When 6H-gallium monoarsenide is calculated with r2SCAN+rVV10, the net spin moment is 0.0 μB per atom.
We ran GGA-PBEsol on rock-salt niobium(IV) carbide and found that its ωln is 28.8 meV, its clean-limit London penetration depth is 35 nm, its superconducting coherence length in the clean limit is 54 nm, its superconducting gap variation over the Fermi surface is 28 % and its electron–phonon coupling constant times mean square phonon energy is 1312 meV².
We ran r2SCAN+rVV10 on germanium monoarsenide (GeAs) [R3m] and found that its bulk modulus B is 36 GPa.
We ran Boltzmann equation in r2SCAN, with Zn's mass set to 28 on chalcopyrite ZnSiP2 [I-42d] (temperature: 300, grain: 20, mass of: Zn, mass: 28.0) and found that its average lattice thermal conductivity at 300 K (BTE, r2SCAN) with the atomic mass of one element changed is 49.11 W m⁻¹ K⁻¹, its lattice thermal conductivity along the most conductive direction at 300 K (BTE, r2SCAN, atomic mass of one element changed) is 50.16 W m⁻¹ K⁻¹, its lattice thermal conductivity along the least conductive direction at 300 K (BTE, r2SCAN, one element's atomic mass modified) is 48.59 W m⁻¹ K⁻¹, its κ_lat anisotropy ratio (max/min) at 300 K from the r2SCAN phonon BTE with mass substitution on a single element is 1.03, its κ_lat (avg., isotopically pure, 300 K, r2SCAN-BTE, mass of one element modified) is 50.76 W m⁻¹ K⁻¹ and its mean relative phonon linewidth at 300 K (BTE, r2SCAN, one element's mass changed) is 0.45 %.
We ran r²SCAN on the (110) face of Au6LiSc [Fm-3m] and found that its work function Φ is 4.7 eV.
We ran r2SCAN+rVV10, from the Fermi surface on Sr3Ge2P2 [P21/m] and found that its mean plasma energy ħω_p is 1.95 eV.
When BBe4N2 [R-3m] is calculated with r²SCAN, the cell volume per atom is 7 Å³ per atom.
We ran HSE on MoO3 [Ama2] and found that its calculated min. direct gap is 4.52 eV. When MoO3 (orthorhombic alpha-MoO3, Pnma) is measured, the smallest direct gap is 3.2 eV (nanostructure, diffuse reflectance spectroscopy).
We ran r2SCAN with the gap of HSE06, with independent particles on Ba16Ga8Nb7O48Ta [Fm-3m] (gap: HSE06, wavelength: 193, period: 100, width: 28, height: 150) and found that its film refractive index at 193 nm is 2.22 and its k (film, λ = 193 nm) is 1.15.
We ran HSE06+D3 on As2O7Se2 [Imm2] and found that its calculated band gap Eg is 5.0 eV.
We ran HSE on Sn6SiO8 [F-43m] and found that its calculated min. direct gap is 2.57 eV.
We ran r²SCAN on TbScSe2 [C2/m] and found that its bulk modulus B is 84 GPa.